Compound	Symmetry	System	experiment	Functional	Remark	Result
monoclinic Mn$_{3}$Fe$_{4}$	#12	-	-	GGA-PBEsol	-	average volume per atom 11 Å³/atom
monoclinic PdSn$_{4}$	#12	Pb-on-Sn substitution (site 3 of 3), site fraction 1/24	-	PET-OMAD-S (machine-learned potential)	doubtful	substitutional energy 0.2 eV
hexagonal YRh$_{2}$Sn	#194	-	-	PET-OMAD-S (machine-learned potential)	without LO-TO splitting	ω$_{max}$(Γ) 208 cm^-1
AlB2-type chromium diboride	#191	-	ordered moment 0.5 μB (hexagonal C32 (AlB2-type), single crystal, for Cr, neutron scattering)	LDA	-	mean density of states in a window of roughly ±0.2 eV centred on E$_{F}$ 0.900 states/eV per atom; average band velocity magnitude at E$_{F}$ 2.552 10⁵ m/s; DOS spin polarization near E$_{F}$ 57.78 %; largest on-site spin moment 0.811 μ_B